Within PET-OMAD-S (machine-learned potential), In2Ga3P2Bi3 (R3m) (remark: without LO-TO splitting) is found to have an ω_max(Γ) of 321 cm⁻¹. Measurements on unstrained SrCuO2 (Cmcm) find a highest zone-centre phonon of 580 cm⁻¹ (single crystal, polarized far-infrared reflectivity fit). Within DFT (LDA), infinite-layer SrCuO2 ((001) in-plane biaxial strain of +0.8%) (remark: without LO-TO splitting) is found to have an ω_max(Γ) of 515 cm⁻¹. Within DFT-HSE06, Y2OSeF2 (#166) (remark: without LO-TO splitting) is found to have an ω_max(Γ) of 560 cm⁻¹. D022 VAl3 (-0.8% uniaxial strain parallel to [100]) was studied in DFT-HSE06 (remark: without LO-TO splitting), where its ω_max(Γ) equals 404 cm⁻¹. Within rev-vdW-DF2, cooperite (PtS) (-1% uniaxial strain parallel to [100]) (remark: without LO-TO splitting) is found to have an ω_max(Γ) of 463 cm⁻¹. SrMgAu2 (#123) was studied in DFT-PBEsol (remark: without LO-TO splitting), where its ω_max(Γ) equals 213 cm⁻¹. Within PET-OMat-S (machine-learned potential), hcp Fe (strained +0.75% in shear between [0001] and [1-100]) (remark: without LO-TO splitting) is found to have an ω_max(Γ) of 294 cm⁻¹. TaNb5S6 (#162) (biaxially strained by +3% in the (0001) plane, cell otherwise fixed) was studied in DFT-r2SCAN (remark: without LO-TO splitting), where its ω_max(Γ) equals 341 cm⁻¹.